| Formula | Space group | System | Theory | Result | expt. |
|---|---|---|---|---|---|
| CuNiSe2 | P3m1 | +2% biaxial strain in the (0001) plane, other dimensions held | DFT (LDA) | computed E_gap 0.00 eV | - |
| Ba2TiMoO6 | Fm-3m | - | DFT-PBEsol | wavenumber of the lowest-lying optical phonon at the Brillouin zone centre (negative if imaginary) 125.6 1/cm | - |
| LiPdSn2 | Fm-3m | - | DFT (LDA) | mean density of states in a window of roughly ±0.2 eV centred on E_F 0.442 states/eV per atom; ⟨v_F⟩ 7.854 10⁵ m/s | - |
| BiTaSe4 | Cm | on the lattice of BiVSe4 | SCAN | mean density of states in a window of roughly ±0.2 eV centred on E_F 0.254 states/eV per atom | - |
| hexagonal BaTiS3 | P63/mmc | -0.5% uniaxial strain along [1-100] | DFT-PBE | energy difference ΔE with respect to the unstrained lattice 0.154 meV atom⁻¹; σ_uniaxial (tensile > 0) -0.326 GPa | - |
| Ta3Ga | Pm-3n | - | DFT-PBEsol | mean density of states in a window of roughly ±0.2 eV centred on E_F 1.405 states/eV per atom | - |
| ordered AlAs0.5Sb0.5 | R3m | - | DFT-PBE | computed E_g (direct) 0.361 eV | - |
| Zr5C2N3 | R-3m | -2.25% biaxial strain in the (0001) plane | revPBE | mean density of states in a window of roughly ±0.2 eV centred on E_F 0.261 states/eV per atom | - |
| CdZn3Se4 | P3m1 | - | HSE06@PBE | computed E_gap 1.83 eV | CdZn3Se4 (alloy, F-43m): band gap = 2.46 eV (film, 15 K, photoluminescence) |
| CuAu-ordered GaAlAs2 | P-4m2 | +3% uniaxial strain along [100] | MACE-MPA-0 (machine-learned potential) | energy difference ΔE with respect to the unstrained lattice 5.951 meV atom⁻¹; σ_uniaxial (tensile > 0) 2.652 GPa | - |
| ZrTiSeS3O2 | - | isolated sheet, +1% biaxial strain in its plane | DFT-PBEsol | avg. NN distance r_NN 2.064 Å; separation of the outermost nuclei along the surface normal 6.055 Å; minimum first-shell distance around O 1.730 Å; maximum first-shell bond length around oxygen 1.859 Å | - |
| NbMn | R-3m | +4.5% shear strain between [1-100] and [0001] | DFT (LDA) | computed E_gap 0.00 eV | - |